Computed values

When PmAgBi2 (P4/nmm, no. 129) is calculated with r2SCAN+rVV10, the volume is 26.7 Å3/atom.
When Ac2Au3Zn (Fmmm, no. 69) is calculated with r²SCAN, the volume is 25.9 Å3/atom.
When Ta2NbSe2S4 (Cm, no. 8) is calculated with r2SCAN+D4, the volume is 21.0 Å3/atom.
When V2Mo2O11 (R-3m) is calculated with r2SCAN+U, the volume is 14.1 Å3/atom.
When Ba3Si2As4 (C2/c, no. 15) is calculated with r²SCAN, the volume is 30.7 Å3/atom. Measurements on it find a volume of 30.00 Å³/atom (diffraction).
We ran r2SCAN+rVV10 on SmBiOS2 (P4/nmm, no. 129) and found that its volume is 21.8 Å3/atom.
We ran HSE on Cu2CdSnTe3S (Cm, no. 8) and found that its volume is 28.0 Å3/atom.
When BaRh2P2 (I4/mmm) is calculated with r²SCAN, the volume is 19.8 Å3/atom.
When Sr3Ni2Ga3 (Cmcm, no. 63) is calculated with r²SCAN, the volume is 23.6 Å3/atom.
When ScHf2B6 (P6/mmm, no. 191) is calculated with r²SCAN, the volume is 9.9 Å3/atom.
When Hg3ZnTe4 (I-42m) is calculated with r2SCAN+rVV10, the volume is 33.0 Å3/atom.
We ran r2SCANh on Zn8Sn15GeO40 (Cm, no. 8) and found that its volume is 12.8 Å3/atom.
When Ga3BN4 (Cm, no. 8) is calculated with r2SCAN+rVV10, the volume is 9.9 Å3/atom.
When In3GaBi4 (P-43m, no. 215) is calculated with r2SCAN+rVV10, the volume is 36.2 Å3/atom.
When MgCd4O5 (P3m1) is calculated with r2SCAN+rVV10, the volume is 15.2 Å3/atom.
When CdAl4As4S (Pmn21, no. 31) is calculated with HSE, the volume is 23.3 Å3/atom.